DFT results

Co5Pt3Ge4 (Pm) / PET-OMat-S (machine-learned potential) / isotropic shear modulus μ (Hill approximation) 45.92 GPa / Hill-averaged Young's modulus 126.6 GPa / highest Gamma-point phonon wavenumber of the calculated cell 269.3 cm-1 / ν (Hill average) 0.379 / polycrystalline longitudinal elastic wave velocity v<sub>l</sub> 4.387 km s⁻¹ / speed of sound (shear waves, polycrystal) 1.939 km s⁻¹
UCuSb2 (P4/nmm) / v2-sregTM / total magnetic moment per atom 0.61 μ_B/atom
scandium monoxide (ScO) (R-3m, No. 166), (10-10) face, 9.5-Å-thick slab / DFT-PBEsol / work function 3.23 eV
YAgSe<sub>2</sub> (P-42<sub>1</sub>m, No. 113), (001) face, 12.8-Å-thick slab / TASK / E<sub>vac</sub> − E<sub>VBM</sub> 5.38 eV
Ir<sub>3</sub>Co<sub>4</sub>Pt (P4mm, No. 99), (110) face, 3.7-Å-thick slab / DFT-PBEsol / near-E<sub>F</sub> spin polarization -25.38 % / largest local spin magnetic moment μ<sub>spin</sub> 1.891 μB
IrRh<sub>5</sub>S<sub>8</sub> (I-4m2, No. 119), neutral interstitial C (C<sub>i</sub>), 28-atom supercell / DFT-HSE06 / theoretical gap between the highest occupied and lowest unoccupied levels 0.000 eV
hexagonal tungsten trioxide (P6/mmm, No. 191) / DSH / theoretical largest energy gap near the Fermi level 2.136 eV / theoretical gap between the highest occupied and lowest unoccupied levels 2.136 eV; vs experimental value: WO3 (hexagonal, P6/mmm): band gap = 2.74 eV (nanostructure, UV-vis diffuse reflectance)
CuZn2AlS4 (I-42m), Ge substituting for Al, 1 in 5 / N12 / net magnetic moment of the simulation cell (spin only) 0.926 μB / largest local spin magnetic moment μ<sub>spin</sub> 0.148 μB
LaPd<sub>8</sub>Cu<sub>4</sub> (C2/m, No. 12), Cd substituting for Pd (Cd<sub>Pd</sub>) (12-fold site), 1 in every 16 substituted / optPBE-vdW / mean density of states in a window of roughly ±0.4 eV centred on E<sub>F</sub> 0.505 states/eV per atom
ZrTa2Al4 (I4/mmm) / r2SCAN+SOC / formation enthalpy -0.43 eV per atom
GdNi4As2 (P42/mnm), (100) surface, 14.4 Å film / DFT-PBEsol / mean density of states in a window of roughly ±0.2 eV centred on E<sub>F</sub> 0.930 states/eV per atom / near-E<sub>F</sub> spin polarization -1.91 % / largest local spin magnetic moment μ<sub>spin</sub> 6.955 μB
Mg2Cu3Zn (P63/mmc) / DFT-r2SCAN / mean density of states in a window of roughly ±0.4 eV centred on E<sub>F</sub> 0.330 states/eV per atom
YNbN<sub>2</sub> (Pnma, No. 62), (100) face, 8.4-Å-thick slab / DFT-HSE06 / theoretical energy gap 0.36 eV
CuAuAgIn<sub>2</sub> (P3m1, No. 156) / DFT-PBEsol (remark: doubtful) / mean density of states in a window of roughly ±0.4 eV centred on E<sub>F</sub> 0.251 states/eV per atom
Mg6SeSTe4 (Cm) / DFT-r2SCAN / orientationally averaged effective hole mass (harmonic average) 0.733 mₑ / enthalpy of mixing ΔH<sub>mix</sub> from the Imm2 end members Mg<sub>3</sub>STe<sub>2</sub> and Mg<sub>3</sub>SeTe<sub>2</sub> 0.472 meV per atom
Ti2PdSi2 (P4/mbm), (100) surface, 6.2 Å film / r2SCAN+SOC (remark: doubtful: it includes the strain energy of another functional's geometry) / surface energy γ 2.12 J/m^2